Simulation summary

When La2CoO4 (I4/mmm) is calculated with SevenNet-l3i5 (machine-learned potential), the volume per atom is 13.9 Å^3/atom. As measured, La2CoO4 (Cmce) has a volume of 13.50 Å³/atom (diffraction).
We ran Stillinger-Weber (force field) on Cd2Te3Zn (P3m1, no. 156) and found that its volume per atom is 31.9 Å^3/atom.
We ran PET-OMAD-S (machine-learned potential) on pyrochlore O7Pb2Sb2 (+1% uniaxial strain along [110]) and found that its volume per atom is 14.2 Å^3/atom. Experiment gives unstrained O7Pb2Sb2 (Fd-3m) a volume of 12.78 Å³/atom (diffraction).
We ran PET-OMAD-S (machine-learned potential) on Ge2Pt (I4/mmm, no. 139) and found that its volume per atom is 16.7 Å^3/atom. Experimentally, Ge2Pt (Pnnm) has a volume of 17.39 Å³/atom (diffraction).
We ran PET-OMAD-S (machine-learned potential) on Cr4ZnSiC2 (P-6m2) (-1.6% biaxial strain in the (0001) plane) and found that its volume per atom is 10.3 Å^3/atom.
We ran GFN1-xTB (tight binding) on InGaAlAs3 (Cm) (+1% uniaxial strain along [001]) and found that its volume per atom is 23.6 Å^3/atom.
We ran DFT (PBEsol) on t-O2Zr (+0.8% uniaxial strain along [100]) and found that its volume per atom is 11.1 Å^3/atom. In experiments on unstrained O2Zr (P42/nmc), the volume is 11.13 Å³/atom (diffraction).
We ran MACE-MPA-0 (machine-learned potential) on Cr2N7Nb4V (C2/m, no. 12) and found that its volume per atom is 10.2 Å^3/atom.
When AlAu3LaSi (P2/m, no. 10) (-4.5% uniaxial strain along [100]) is calculated with optB88-vdW, the volume per atom is 19.9 Å^3/atom.
We ran DFT (PBE) on rock-salt InN (Fm-3m) (at 3 GPa) and found that its volume per atom is 13.0 Å^3/atom. In experiments on InN (P63mc) at ambient pressure, the volume is 15.39 Å³/atom (diffraction).
We ran DFT (LDA) on AgSeTe2 (I4/mmm, no. 139) (-4.5% uniaxial strain along [001]) and found that its volume per atom is 23.8 Å^3/atom.
When In2GaAl2P5 (Cm) (-3% biaxial strain in the (010) plane) is calculated with GFN1-xTB (tight binding), the volume per atom is 22.5 Å^3/atom.